Calculated properties

We ran rVV10 on C6H12AgN2O8 (P-1) (-2.4% biaxial strain in the (001) plane) and found that its average DOS within approximately ±0.4 eV of the Fermi level is 0.098 states/eV per atom, its strain-induced change in total energy is 1.065 meV per atom and its mean in-plane stress σ∥ (positive = tensile) is -0.754 GPa. When orthorhombic Se8 Ta1 W3 (Pmm2, #25) (-1.6% biaxial strain in the (010) plane) is calculated with optB88-vdW (remark: doubtful: the average over energy may be far from the value at the Fermi level itself, and can even change the other way), the average DOS within approximately ±0.4 eV of the Fermi level is 0.290 states/eV per atom. We ran r²SCAN+SOC on monoclinic ordered Sr0.5Ca1.5RuGa (Cm, #8) (+1.12% shear strain between [010] and [100]) and found that its average DOS within approximately ±0.4 eV of the Fermi level is 0.639 states/eV per atom. When triclinic S5 Sb6 Se1 (P1, #1) is calculated with rev-vdW-DF2, the average DOS within approximately ±0.4 eV of the Fermi level is 0.162 states/eV per atom. We ran DFT (PBEsol) on orthorhombic Cu1 Hf1 Pb1 (Pnma, #62) (+1% biaxial strain in the (100) plane) and found that its average DOS within approximately ±0.4 eV of the Fermi level is 0.532 states/eV per atom, its strain-induced change in total energy is 1.814 meV per atom and its mean in-plane stress σ∥ (positive = tensile) is 1.539 GPa. We ran DFT (r2SCAN) on CuAl4MnSe8 (R3m) and found that its average DOS within approximately ±0.4 eV of the Fermi level is 0.146 states/eV per atom, its DOS spin polarization near EF is 94.59 % and its maximum site-projected spin moment is 4.066 Bohr magnetons. We ran SOGGA on MnFe14Si (Cmmm) and found that its average DOS within approximately ±0.4 eV of the Fermi level is 1.009 states/eV per atom, its DOS spin polarization near EF is 27.58 % and its maximum site-projected spin moment is 2.256 Bohr magnetons. We ran GAM on tetragonal Cr1 Mo4 Si3 (I4/mcm, #140) and found that its average DOS within approximately ±0.4 eV of the Fermi level is 0.729 states/eV per atom. We ran DFT (r2SCAN) on tetragonal ordered CdS0.375Se0.5Te0.125 (P4/mmm, #123) and found that its average DOS within approximately ±0.4 eV of the Fermi level is 0.101 states/eV per atom. When orthorhombic As2 Cd1 Si1 (Pmn2_1, #31) is calculated with DFT (LDA), the average DOS within approximately ±0.4 eV of the Fermi level is 0.130 states/eV per atom. When orthorhombic Ir1 Si1 Zr1 (Pnma, #62) is calculated with DFT (LDA), the average DOS within approximately ±0.4 eV of the Fermi level is 0.541 states/eV per atom. We ran DFT (LDA) on Mo3VS8 (Imm2) and found that its average DOS within approximately ±0.4 eV of the Fermi level is 0.298 states/eV per atom. When rhombohedral C3 Ge5 Pb1 Si7 (R3m, #160) (at 4 GPa) is calculated with BLYP, the average DOS within approximately ±0.4 eV of the Fermi level is 0.095 states/eV per atom. When rhombohedral Ag8 In3 Sn1 (R3m, #160) is calculated with r²SCAN+SOC, the average DOS within approximately ±0.4 eV of the Fermi level is 0.327 states/eV per atom. We ran hybrid DFT (HSE06) on tetragonal N5 Nb6 O1 (I4/mmm, #139) and found that its average DOS within approximately ±0.4 eV of the Fermi level is 0.441 states/eV per atom. We ran DFT (PBEsol) on monoclinic O8 Pb2 V3 (C2/m, #12) (on the lattice of Pb2Ti3O8) and found that its average DOS within approximately ±0.4 eV of the Fermi level is 0.554 states/eV per atom, its DOS spin polarization near EF is 94.79 % and its maximum site-projected spin moment is 0.824 Bohr magnetons. When Mn2FeIn3 (P4/mmm) is calculated with BEEF-vdW, the average DOS within approximately ±0.4 eV of the Fermi level is 0.783 states/eV per atom, the DOS spin polarization near EF is -28.04 % and the maximum site-projected spin moment is 3.013 Bohr magnetons. When orthorhombic Ge1 Ni1 Zr1 (Pnma, #62) (+2% uniaxial strain along [010], other dimensions held) is calculated with DFT (PBEsol), the average DOS within approximately ±0.4 eV of the Fermi level is 0.520 states/eV per atom, the strain-induced change in total energy is 4.746 meV per atom and the uniaxial normal stress (compression negative) is 4.948 GPa. We ran DFT (PBEsol) on TaWMo2Co12 (P-6m2) (-1% biaxial strain in the (0001) plane) and found that its average DOS within approximately ±0.4 eV of the Fermi level is 0.900 states/eV per atom, its DOS spin polarization near EF is -2.49 %, its maximum site-projected spin moment is 0.246 Bohr magnetons, its strain-induced change in total energy is 4.406 meV per atom and its mean in-plane stress σ∥ (positive = tensile) is -6.252 GPa. We ran OFR2 on NiNbGe2 (P4/nmm) (no spin) (remark: doubtful: the average over energy may be far from the value at the Fermi level itself, and can even change the other way) and found that its average DOS within approximately ±0.4 eV of the Fermi level is 0.612 states/eV per atom. We ran DFT (r2SCAN) on cubic Co2 Fe1 Si1 (Pm-3m, #221) and found that its average DOS within approximately ±0.4 eV of the Fermi level is 0.411 states/eV per atom, its DOS spin polarization near EF is -31.86 % and its maximum site-projected spin moment is 3.169 Bohr magnetons. Experimentally, Co2 Fe1 Si1 (L2_1 full Heusler, Fm-3m) has an ordered moment of 2.6 μB (for Fe, 300 K, XMCD at L2). When tetragonal Ga3 La1 (I4/mmm, #139) (on the lattice of YGa3) is calculated with DFT (PBEsol), the average DOS within approximately ±0.4 eV of the Fermi level is 0.599 states/eV per atom. We ran DFT (PBEsol) on orthorhombic Co2 Ru3 Sc6 (Immm, #71) and found that its average DOS within approximately ±0.4 eV of the Fermi level is 0.703 states/eV per atom, its Voigt–Reuss–Hill shear modulus is 44.74 GPa, its Young's modulus (Voigt–Reuss–Hill average) is 119.8 GPa, its Poisson's ratio (Hill) is 0.339, its vL (polycrystal) is 5.419 km/s and its transverse acoustic velocity vT in polycrystalline form is 2.675 km/s. We ran DFT (r2SCAN) on hexagonal C3 Hf4 Si1 (P6_3/mmc, #194) (remark: doubtful) and found that its average DOS within approximately ±0.4 eV of the Fermi level is 0.189 states/eV per atom. We ran DFT (PBEsol) on tetragonal Co2 Ga1 V1 (P4/mmm, #123) (P4/mmm order with 33% unlike pairs) and found that its average DOS within approximately ±0.4 eV of the Fermi level is 0.888 states/eV per atom, its DOS spin polarization near EF is 38.81 % and its maximum site-projected spin moment is 0.837 Bohr magnetons. When cubic Gd1 La6 Se8 (Fm-3m, #225) is calculated with DFT (PBEsol) (remark: doubtful), the average DOS within approximately ±0.4 eV of the Fermi level is 0.833 states/eV per atom. When trigonal Pt3 S4 Se4 Sn1 (P3m1, #156) (at 1 GPa) is calculated with rev-vdW-DF2, the average DOS within approximately ±0.4 eV of the Fermi level is 0.216 states/eV per atom. We ran DFT (PBEsol) on monoclinic S1 Sc5 Se4 Si1 (C2/m, #12) (-3% biaxial strain in the (001) plane, other dimensions held) and found that its average DOS within approximately ±0.4 eV of the Fermi level is 0.217 states/eV per atom, its strain-induced change in total energy is 24.93 meV per atom and its mean in-plane stress σ∥ (positive = tensile) is -6.791 GPa. We ran revTPSS on trigonal ordered WReS2.5Te1.5 (P3m1, #156) (-2% biaxial strain in the (0001) plane) and found that its average DOS within approximately ±0.4 eV of the Fermi level is 0.318 states/eV per atom. We ran DFT (r2SCAN) on orthorhombic ordered Ca4Mg2.5Zn0.5 (Cmmm, #65) (at 1 GPa) and found that its average DOS within approximately ±0.4 eV of the Fermi level is 0.725 states/eV per atom. We ran DFT (PBEsol) on cubic In3 S4 (Fd-3m, #227) (-0.5% uniaxial strain along [001]) and found that its average DOS within approximately ±0.4 eV of the Fermi level is 0.326 states/eV per atom, its strain-induced change in total energy is 0.053 meV per atom and its uniaxial normal stress (compression negative) is -0.136 GPa. When AuIn2 (Pnma) (-1.6% biaxial strain in the (100) plane) is calculated with DFT (PBEsol) (remark: doubtful), the average DOS within approximately ±0.4 eV of the Fermi level is 0.362 states/eV per atom.